Calculated properties

| formula | space group | functional | result | measured |
|---|---|---|---|---|
| RbY2CuSe4 | Cmcm | DFT-r2SCAN | net magnetic moment μ 0.00 μ_B/atom | - |
| ZnFeScO4 | R3m | r²SCAN+U+rVV10 | maximum local magnetic moment 3.79 μ_B; magnetisation μ$_{0M}$ 0.00 T; energy by which FM order is favored over the best competing order -227 meV per magnetic atom | - |
| tetragonal Cs$_{2}$CuO$_{2}$ | No. 139 | DFT-r2SCAN | cell volume per atom 26.2 A^3/atom | volume 23.03 Å³/atom (diffraction) |
| rhombohedral Pa$_{2}$SiSe | No. 166 | DFT-r2SCAN | compression modulus 114 GPa | - |
| RbMnF4 | R-3 | r²SCAN+U | net magnetic moment μ 0.67 μ_B/atom | - |
| monoclinic Mn$_{2}$CrO$_{6}$ | No. 8 | r²SCAN+U | D$_{calc}$ 4.85 g/cm3; E$_{compound}$ − E$_{competing}$ phases 35 meV per atom | - |
| Th2SeS3 | P21/m | DFT-HSE06 | calculated minimum direct band gap 1.27 eV | - |
| tetragonal LiBaYP$_{2}$ | No. 119 | HSEsol | ΔH$_{f}$ -1.21 eV atom⁻¹ | - |